First-principles data

Au2MgSiS4 in I-42m, No. 121 by r2SCAN+rVV10 -> ρ 5.68 g/cm^3, signed distance to the hull of all other phases (positive above) 189 meV atom⁻¹, E_coh 3.88 eV per atom
InNaGeSe4 in I222, No. 23 by r2SCAN+rVV10 -> heat of formation -0.69 eV per atom
strontium zinc oxide(102) surface in Pnma, No. 62 by r2SCAN+rVV10 -> surface energy per unit area 1.35 J m⁻²
AuLaO2 in R-3m, No. 166 by DFT-r2SCAN -> volume 19.4 Å3/atom
Mo2N3 in P63/mcm, No. 193, ISPIN = 1 by r2SCAN+rVV10 -> ρ 7.31 g/cm^3, E_coh 5.84 eV per atom, electronic DOS g(EF) 0.045 per eV per atom
Cu4Te2SeCl in I-42m, No. 121, pH: 0 by a Pourbaix diagram (r2SCAN+rVV10, with tabulated energies of ions and oxides) -> Gibbs free energy relative to the stable Pourbaix phases at 0 V and pH 0 0.17 eV per atom, dissolved plus gaseous atom fraction on an O- and H-free basis (pH = 0, E = 0 V) 12 %, V(O-containing solid products)/V(parent) at pH 0, E = 0 V 0.0
NbTa2S6 in C2/m, No. 12 by rev-vdW-DF2 -> heat of formation -1.11 eV per atom
1T'-TaTe2 in C2/m by r2SCAN+rVV10 -> G-modulus 26 GPa, Young's modulus 65 GPa
HfTi2C2Bi in P63/mmc, No. 194 by DFT-r2SCAN -> ρ 9.54 g/cm^3, signed distance to the hull of all other phases (positive above) 31 meV atom⁻¹, E_coh 6.32 eV per atom, electronic DOS g(EF) 0.43 per eV per atom
Nb8Mn3O16 in Cm, No. 8 by DFT-r2SCAN -> heat of formation -2.48 eV per atom
Y5Si4(100) surface in Pnma, No. 62 by DFT (LDA) -> WF 3.49 eV
chalcopyrite-type LiPN2(111) surface by r2SCAN+rVV10 (remark: may be polar) -> surface energy per unit area 2.64 J m⁻²
Ru4YCs3Si2P2 in P4/nmm, No. 129 by r2SCAN+rVV10 -> calculated VBM–CBM gap 0.00 eV
PdIn14Ge6S28 in P-1 by r2SCANh -> calculated VBM–CBM gap 1.58 eV
RbNa2In(PO4)2 in P-3 by G0W0@r2SCAN -> calculated G0W0 band gap 7.28 eV
ilmenite NaSbO3 in R-3 by r2SCAN+rVV10 -> volume 12.8 Å3/atom; vs observed: volume 12.92 Å³/atom (diffraction)
Mn2Y2Ca2O9 in P321, No. 150 by DFT-HSE06 -> volume 12.0 Å3/atom
BaCdTe2 in I4/mcm by HSE06 with spin-orbit coupling where it matters, averaged at 300 K, over all directions -> avg. mh* at the HSE06 level 0.53 m₀
Al5Cd6Cu6TlS18 in Cm, No. 8 by r2SCANh -> heat of formation -0.86 eV per atom
BiLiS2 in Fdd2, No. 43 by HSE06 with spin-orbit coupling -> difference between the direct and fundamental band gaps (HSE06+SOC) 0.02 eV, HSE06 band gap reduction due to spin-orbit coupling 1.00 eV
VAlZnO5 in Pnnm, No. 58 by derived from HSE06, and from the study of self-trapping (r2SCAN, with the carrier's self-interaction removed), with any spin-orbit correction -> calculated band gap (including any spin-orbit correction) minus the self-trapped electron level depth 2.04 eV
GaCdON in Pca21, No. 29 by DD-r2SCANH with spin-orbit coupling -> minimum direct energy gap less the fundamental gap with the dielectric-dependent hybrid DD-r²SCANH 0.00 eV
ordered Mg0.25Hg0.25Zn0.5Se in I-42m, No. 121 by r2SCAN+rVV10 -> K0 59 GPa
Cu4PdEr in F-43m, No. 216 by DFT-r2SCAN -> ρ 10.36 g/cm^3, signed distance to the hull of all other phases (positive above) -23 meV atom⁻¹, electronic DOS g(EF) 0.62 per eV per atom
RuZr2Sb2 in Pn-3m, No. 224 by r2SCAN, with faces that a learned potential relaxed and DFT didn't -> 5 nm particle formation energy from slabs optimized with a machine learning potential rather than DFT -0.250 eV per atom
GaO2H2F in P-1, No. 2 by vdW-DF3-opt2 -> ρ 4.06 g/cm^3, signed distance to the hull of all other phases (positive above) 10 meV atom⁻¹
Mg3Sr2Se5(101) surface in C2/m, No. 12 by r2SCAN+rVV10 -> ionization potential 5.11 eV
Pd6Se in P4/mmm, No. 123 by DFT-PBEsol -> heat of formation -0.10 eV per atom
Ca4P2O in I-42d, (100) surface by r2SCAN+rVV10 -> ionization potential 3.80 eV
MoCd30NaTe24Se8 in Cmm2, No. 35 by r2SCAN+rVV10 -> ρ 5.67 g/cm^3, signed distance to the hull of all other phases (positive above) 54 meV atom⁻¹, E_coh 2.54 eV per atom, electronic DOS g(EF) 0.00 per eV per atom
Bi4TlK5S10 in R-3m, No. 166 by r2SCAN+rVV10 -> ρ 4.89 g/cm^3, signed distance to the hull of all other phases (positive above) 11 meV atom⁻¹, E_coh 3.30 eV per atom
Ac3SbAsN in Pnma, No. 62 by the study of doping limits (r2SCAN+rVV10, against HSE06's band edges) -> depth of the n-type pinning level below the bottom of the conduction band -1.16 eV, p-type doping limit above the VBM 0.04 eV